Task: estimate the DFT (LDA) result for AlAs6In5 (space group P-4m2, no. 115) (fixed In5AlP6 cell).
Answer: theoretical energy gap 0.5 eV

Task: estimate the r²SCANh result for I6PtSe2 (space group P-1, no. 2) (fixed PtSe2Br6 cell).
Answer: theoretical energy gap 1.1 eV

Task: estimate the DFT-HSE06 result for As3Ga3InN (space group Amm2, no. 38).
Answer: theoretical energy gap 0.0 eV

Experiment gives unstrained BaHgSe2 (Pmc21) a band gap of 1.56 eV (optical diffuse reflectance spectroscopy).
Task: estimate the DFT-HSE06 result for BaHgSe2 (space group Amm2, no. 38) (+1% strain applied along the [100] axis).
Answer: theoretical energy gap 1.9 eV

In experiments on unstrained GaInS3 (P61), the band gap is 2.73 eV (imaging spectroscopic ellipsometry).
Task: estimate the HSE06+D3(BJ) result for GaInS3 (space group Cmc2_1, no. 36) (uniaxially strained by -3% along [100], zero transverse strain).
Answer: theoretical energy gap 3.0 eV

Task: estimate the WC result for Ca2SeTe (space group P4/mmm, no. 123).
Answer: theoretical energy gap 1.7 eV

Task: estimate the vdW-DF2 result for Ga5PAsSb3 (space group R3m) (+1.5% uniaxial strain along [11-20], other dimensions held).
Answer: theoretical energy gap 0.0 eV

In experiments on Bi2Ti4O11 (monoclinic, C2/c), the optical gap is 3.24 eV (powder, UV-Vis diffuse reflectance).
Task: estimate the mBJ result for bismuth tetratitanate (Bi2Ti4O11) (space group C2/m, no. 12).
Answer: theoretical energy gap 3.0 eV

Task: estimate the MS2 result for Au3CsTe2 (space group P-3m1, no. 164).
Answer: theoretical energy gap 2.3 eV

As measured, unstrained AlN (wurtzite, P63mc) has a band gap of 6.2 eV (298 K).
Q: What does DFT-HSE06 give for B1 aluminum nitride ((001) biaxial strain, ε = -1.2%)?
A: The theoretical energy gap is 6.0 eV.

Task: estimate the r²SCAN+SOC result for As2GaIn2Sb (space group P3m1, no. 156) (uniaxially strained by +1.6% along [0001], zero transverse strain) (remark: doubtful: so small a gap may close between the k-points).
Answer: theoretical energy gap 0.0 eV

As measured, unstrained GaAs (phase not stated) has a band gap of 1.42 eV (298 K, direct, intrinsic).
Q: What does PBEsol+D3(BJ) give for SC16 gallium arsenide ((111) biaxial strain, ε = +2.25%)?
A: The theoretical energy gap is 0.0 eV.

Task: estimate the SOGGA result for AgPSi (space group R3m, no. 160).
Answer: theoretical energy gap 0.5 eV

Task: estimate the HISS result for In3AlNSb3 (space group Amm2).
Answer: theoretical energy gap 0.0 eV

Q: What does vdW-DF3-opt2 give for F6HfKTl (space group P312, no. 149)?
A: The theoretical energy gap is 4.8 eV.

Q: What does TM give for LiSe2Zr (space group P-3m1, no. 164) (-0.75% strain applied along the [0001] axis)?
A: The theoretical energy gap is 0.0 eV.

Task: estimate the vdW-DF2 result for SrCaLa2Pt8 (space group C2/m).
Answer: theoretical energy gap 0.0 eV

Task: estimate the rVV10 result for MoS2 (space group R-3m).
Answer: theoretical energy gap 0.0 eV

Task: estimate the SCAN result for GaGeSr2 (space group Amm2, no. 38).
Answer: theoretical energy gap 0.0 eV

Q: What does DFT-HSE06 give for BaN2Sn (space group P4/nmm, no. 129)?
A: The theoretical energy gap is 1.0 eV.

Q: What does DFT-r2SCAN give for CMgNiRh2 (space group P4/mmm, no. 123) ((110) biaxial strain, ε = -0.8%)?
A: The theoretical energy gap is 0.0 eV.

In the lab, AgCNS (C2/c) shows a band gap of 3.4 eV (powder, nanostructure, diffuse reflectance).
Task: estimate the MN15 result for monoclinic AgCNS (P = 8 GPa).
Answer: theoretical energy gap 4.6 eV

Experimentally, S (orthorhombic, Fddd) has a band gap of 2.6 eV.
Q: What does HSE06+D3 give for sulfur (S) (space group P3_221, no. 154)?
A: The theoretical energy gap is 3.4 eV.

Q: What does DFT-HSE06 give for CaIn2SnO6 (space group R3)?
A: The theoretical energy gap is 3.4 eV.